Simulation summary

Compound & Space group & Case & Theory & Remark & Result & lab value \\
\hline
GeSnO4 & No. 149 & - & r²SCAN & - & electron effective mass m* 0.46 m₀ & - \\
Pb3ZrTi2O9 & No. 25 & - & PBEsol & doubtful & electron effective mass m* 1.07 m₀ & - \\
CaSO4 & No. 216 & under 1 GPa pressure & PBEsol+D3 & - & atomic volume 24.7 A^3/atom & CaSO4 (Cmcm) at ambient pressure: volume = 12.72 Å³/atom (diffraction) \\
SiGe & Pmma & -0.5% biaxial strain in the (001) plane & PBE & - & atomic volume 21.8 A^3/atom & - \\